Calculations on TiTaW2N4 (P2/m) (at 2.5 GPa) with DFT-PBEsol yield a calculated band-gap energy of 0.00 eV. With DFT-PBEsol, we obtain for InFe3O6 (R3) (-2% biaxial strain in the (0001) plane) a magnetic moment of 0.50 Bohr magnetons per atom. With r2SCAN+D3(BJ), we obtain for beta-CsCl (remark: without LO-TO splitting) a maximum zone-center phonon frequency (no LO-TO splitting) of 107 cm^-1. Measurements on CsCl (Pm-3m) find a highest zone-centre phonon of 101 cm⁻¹ (film, far-infrared transmission). With PET-OMAD-S+D3(BJ) (machine-learned potential), we obtain for ZnSe (P4/nmm) a formation energy per atom of -0.45 eV atom⁻¹. Experiment gives ZnSe (F-43m) a formation enthalpy of -38 kcal/mol, or -0.824 eV/atom (298 K).